Calculated properties

monoclinic tungsten diphosphide, -0.8% strain applied along the [010] axis
functional: DFT-PBEsol
lattice constant a: 8.473 Å
lattice constant b: 3.126 Å
lattice constant c: 7.468 Å
density: 9.453 g/cm³
mean distance to the nearest neighbour: 2.379 Å
shortest distance from P to its first shell of neighbours: 2.190 Å
lab value: WP2 (alpha, monoclinic OsGe2-type, C2/m): a = 8.49, b = 3.162, c = 7.456 Å (single crystal, single-crystal X-ray diffraction, on the paper's own axes); unstrained WP2 (α, C2/m): density 9.3 g/cm³

NbV4C3 (P63/mmc), at 5 GPa
functional: DFT (r2SCAN)
lattice constant a: 2.884 Å
lattice constant c: 23.66 Å
density: 6.484 g/cm³
mean distance to the nearest neighbour: 2.125 Å
mean distance from the Nb site to its 12 nearest neighbours: 2.900 Å

YTe (P-6m2), +0.75% biaxial strain in the (0001) plane
functional: DFT-PBE
lattice constant a: 4.133 Å
lattice constant c: 4.020 Å
density: 6.046 g/cm³
mean distance to the nearest neighbour: 3.120 Å
shortest distance from Y to its first shell of neighbours: 3.120 Å
longest distance from Y to its first shell of neighbours: 3.120 Å

MnFe2 (Cmme), (100) biaxial strain, ε = +2.4%
functional: DFT-PBEsol
lattice constant a: 2.701 Å
lattice constant b: 4.015 Å
lattice constant c: 12.15 Å
density: 8.399 g/cm³
mean distance to the nearest neighbour: 2.406 Å
shortest distance from Fe to its first shell of neighbours: 2.419 Å

FeCoNi2 (Pmm2), (001) biaxial strain, ε = -1%
functional: DFT-PBEsol
lattice constant a: 3.447 Å
lattice constant b: 3.456 Å
lattice constant c: 7.047 Å
density: 9.186 g/cm³
mean distance to the nearest neighbour: 2.441 Å
shortest distance from Co to its first shell of neighbours: 2.440 Å

Fe2Se3O9 (P63/m), +1.5% strain applied along the [0001] axis
functional: DFT (r2SCAN)
remark: not the ground state
lattice constant a: 7.878 Å
lattice constant c: 7.457 Å
density: 4.082 g/cm³
mean distance to the nearest neighbour: 1.738 Å
shortest distance from Se to its first shell of neighbours: 1.698 Å
longest distance from Se to its first shell of neighbours: 1.735 Å
lab value: unstrained Fe2Se3O9 (P63/m): a = 7.872, c = 7.326 Å (single crystal, single-crystal X-ray diffraction)

SnSi4C (P3m1), (0001) biaxial strain, ε = -1.6%
functional: DFT (r2SCAN)
lattice constant a: 3.662 Å
lattice constant c: 9.463 Å
density: 3.672 g/cm³
mean distance to the nearest neighbour: 2.180 Å
shortest distance from Si to its first shell of neighbours: 1.911 Å
longest distance from Si to its first shell of neighbours: 2.562 Å

ScBi2SbTe6 (R3m)
functional: PBE+D3(BJ)
lattice constant a: 4.268 Å
lattice constant c: 60.60 Å
density: 7.034 g/cm³
mean distance to the nearest neighbour: 3.010 Å